{"formula": "CaAl2Te4", "sg": "I422", "xc": "r2SCAN", "remark": "without LO-TO splitting", "top optical phonon [cm⁻¹]": 353}
{"formula": "Au1 Cr1 S2", "sg": "R-3m", "case": "-1% biaxial strain in the (10-10) plane", "xc": "WC", "largest spin moment on one atom [μB]": 2.845}
{"formula": "PdSb2", "sg": "Pnnm", "xc": "LDA", "volume [Å³ per atom]": 23.3, "expt.": "PdSb2 (Pa-3): volume 22.51 Å³/atom (diffraction)"}
{"formula": "antiperovskite Gd3AlC", "case": "-2.4% biaxial strain in the (001) plane", "xc": "r2SCAN", "density of states within about 0.2 eV of the Fermi level [states/eV per atom]": 0.450, "spin polarisation near the Fermi level [%]": -21.30, "largest spin moment on one atom [μB]": 7.029, "energy relative to the unstrained cell [meV/atom]": 15.76, "mean in-plane stress, positive in tension [GPa]": -4.596}
{"formula": "Cu1 Li2", "sg": "I4/mmm", "xc": "r2SCAN", "lowest optical phonon at the zone centre (negative if imaginary) [cm⁻¹]": 216.0, "resistivity from phonons at 300 K (in the basal plane) [μΩ cm]": 7.959, "resistivity from phonons at 300 K (along c) [μΩ cm]": 15.41, "electron-phonon coupling constant λ": 0.481, "electrons' mean free path at 300 K [nm]": 9.709}
{"formula": "Cs1 Rb1 Se1", "sg": "F-43m", "xc": "r2SCAN", "density [g/cm³]": 3.488, "mean distance to the nearest neighbour [Å]": 3.582, "lattice constant a [Å]": 8.273, "mean distance from the Se site to its 8 nearest neighbours [Å]": 3.582}
{"formula": "Cr3 Mo1 Nb2", "sg": "R-3m", "case": "+0.5% biaxial strain in the (0001) plane", "xc": "PBEsol", "density of states within about 0.2 eV of the Fermi level [states/eV per atom]": 1.233, "energy relative to the unstrained cell [meV/atom]": 0.668, "mean in-plane stress, positive in tension [GPa]": 1.313}
{"formula": "Ir2InGa", "sg": "P4/mmm", "xc": "PBEsol", "bulk modulus [GPa]": 219}
{"formula": "Cs1 Rb1 S1", "sg": "P42/mmc", "xc": "M08-SO", "computed smallest direct gap [eV]": 3.741}
{"formula": "nickel digermanide (NiGe2)", "sg": "I4/mcm", "xc": "PBEsol", "volume [Å³ per atom]": 14.2}
{"formula": "Ca4 Ge1 Si3 Zn4", "sg": "Imm2", "xc": "PET-OMat-S (machine-learned potential)", "shear modulus (Hill average) [GPa]": 34.53, "Young's modulus (Hill average) [GPa]": 82.33, "highest zone-centre vibration of the computed cell [cm⁻¹]": 312.1, "energy of mixing from CaZnSi and CaZnGe in the P63/mmc structure [meV/atom]": 0.610, "Poisson's ratio (Hill average)": 0.192, "longitudinal speed of sound in a polycrystal [km/s]": 4.912}
{"formula": "Ba1 La1 Mg4", "sg": "F-43m", "xc": "HSE12", "density of states within about 0.2 eV of the Fermi level [states/eV per atom]": 0.658}